Formula  Symmetry  Case  Theory  Remark  Result  measured
UFeSi  Pnma  (010) surface, 5.8 Å film  LDA  -  E_vac − E_F 4.21 eV  -
GaSb  P42/mnm  (001) surface, 6.5 Å film  PBEsol  doubtful  E_vac − E_F 4.75 eV  GaSb (cubic, F-43m): work function 4.76 eV (300 K)
Zn2HgS3  P1  -  rVV10  -  average nearest-neighbor distance around Zn (CN = 2) 2.358 Å  -
OsAl(110)  Pm-3m  8.5 Å thick film  LDA  -  density of electronic states g(E) within roughly 0.2 eV on either side of the Fermi level 0.880 states/eV per atom  -
CdGeP2 chalcopyrite  -  Se_Ge, 1 of 8 replaced  optB88-vdW  doubtful: it includes the strain energy of another functional's geometry  ΔE_sub 2.15 eV  -
ZnSiO3  Ibam  V substituting for Zn, 1 in 8  PBEsol  -  lattice parameter a 9.377 Å; unit-cell edge length b 10.81 Å; c 5.524 Å; average nearest-neighbor distance at the 4-coordinate dopant site 1.984 Å; atomic volume change ΔΩ/Ω_0 0.052 %  -
HfZrSnSe6  -  Ta_Zr in a sheet, 1 of 4 replaced  PET-MAD-S 1.6 (machine-learned potential)  -  ΔE_sub 1.71 eV  -
LiBaInCl6(11-20)  P312  6.6 Å thick film  BEEF-vdW  -  electron affinity (EA) 4.34 eV  -
Ba3Zn4Si4  C2/m  Cd_Zn (4-fold site), 1 of 12 replaced  PBEsol  -  density of electronic states g(E) within roughly 0.4 eV on either side of the Fermi level 0.355 states/eV per atom  -
AgGaTe2  P-4m2  -  HSE06  -  calculated largest energy gap near the Fermi level 0.517 eV; calculated gap between the highest occupied and lowest unoccupied levels 0.517 eV  AgGaTe2 (chalcopyrite, I-42d): band gap 1.32 eV (direct)
CaC2-type BaO2  -  Sc_Ba, dopant: Sc, 12.5%  rVV10  -  total spin moment per cell 0.999 μ_B; largest local magnetic moment (spin contribution) 0.509 μ_B  -
Y2GeSb  Cmcm  -  PBEsol  -  ΔH_f -1.03 eV/atom  -
CaN6  Fddd  -  HSE06  -  Voigt–Reuss–Hill shear modulus 24.14 GPa; VRH-averaged elastic modulus E 61.80 GPa; ν_VRH 0.280; polycrystalline P-wave velocity 6.009 km/s; v_t (polycrystal) 3.321 km/s; elastic-constant Debye temperature T_D 463.2 K  -
CaO4Cl2  -  Vac_Cl⁰ in a sheet, supercell of 28 atoms  PBEsol  -  total spin moment per cell 1 μ_B; largest local magnetic moment (spin contribution) 0.323 μ_B  -
Ta2WVS8  P3m1  neutral vanadium on the tantalum site (site 1 of 2), supercell of 36 atoms  r2SCAN+D3(BJ)  doubtful: the cells may be in different spin or electronic states, so their differences needn't come from the stated change  density of electronic states g(E) within roughly 0.4 eV on either side of the Fermi level 0.303 states/eV per atom; near-E_F spin polarization -13.61 %; total spin moment per cell 5.849 μ_B  -
Pd2Al  Pnma  Mn_Al, 1 of 8 replaced  PBEsol  -  lattice parameter a 5.370 Å; unit-cell edge length b 4.065 Å; c 7.781 Å; average nearest-neighbor distance at the 10-coordinate dopant site 2.667 Å; atomic volume change ΔΩ/Ω_0 0.174 %  -
alpha-Mg2GeO4  -  -  HSE06+BSE  -  index of refraction at 589 nm (excitons included) 1.815  refractive index 1.698 (olivine, at 589 nm, least principal value)
Sc3InGa4O12  C2/m  -  HISS+SOC  -  calculated energy band gap 5.42 eV  -
SbTaO4  Pnna  Sn_Ta, 1 of 8 replaced  HSE06  -  calculated largest energy gap near the Fermi level 3.913 eV; calculated gap between the highest occupied and lowest unoccupied levels 0.000 eV  undoped SbTaO4 (Pna21): band gap 3.7 eV (powder, diffuse reflectance)
A15 Ta3Au  -  -  r2SCAN+SOC  -  density of electronic states g(E) within roughly 0.4 eV on either side of the Fermi level 1.030 states/eV per atom  -
MnAg4Au4Cu2  Cm  -  r2SCAN  -  ΔH_f -0.06 eV/atom  -
ScHf2Zr3N6  C2/m  -  r2SCAN  -  cell volume per atom 11.8 Å^3/atom  -
LuScHfO5  Cmc21  Cl_O (site 2 of 5), 1 of 20 replaced  HSE06  -  calculated largest energy gap near the Fermi level 2.890 eV; calculated gap between the highest occupied and lowest unoccupied levels 1.576 eV; total spin moment per cell 1 μ_B; largest local magnetic moment (spin contribution) 0.058 μ_B  -
Sc2HfGa(110)  P4/mmm  9.0 Å thick film  WC  doubtful: it includes the strain energy of another functional's geometry  E_surf 1.42 J/m2  -
Sc2Rh5P2  P4/mmm  neutral Sc interstitial, 36-atom cell, from the pure elements  r2SCAN+SOC  doubtful: it includes the strain energy of another functional's geometry  E_f 3.62 eV  -
Pd8CuGe2  Immm  (001) surface, 5.7 Å film  r2SCAN  -  density of electronic states g(E) within roughly 0.2 eV on either side of the Fermi level 0.828 states/eV per atom  -
V2GeO6(100)  C2/m  6.9 Å thick film  HSE06  doubtful  electron affinity (EA) 5.55 eV  -
NiAu(100)  P4/nmm  11.3 Å thick film  PBEsol  -  E_vac − E_F 4.94 eV  -
Hf4Zr2CO2  C2/m  -  PBEsol  -  ΔH_f -1.44 eV/atom  -
GaAl4PSb4  Imm2  -  PBEsol  -  bulk modulus B 57 GPa  -
Mg2NiAg(110)  Fm-3m  8.9 Å thick film  r2SCAN  -  density of electronic states g(E) within roughly 0.2 eV on either side of the Fermi level 0.439 states/eV per atom  -
MnBiO4  I41/amd  (110) surface, 5.1 Å film  PBEsol  -  E_surf 0.43 J/m2  -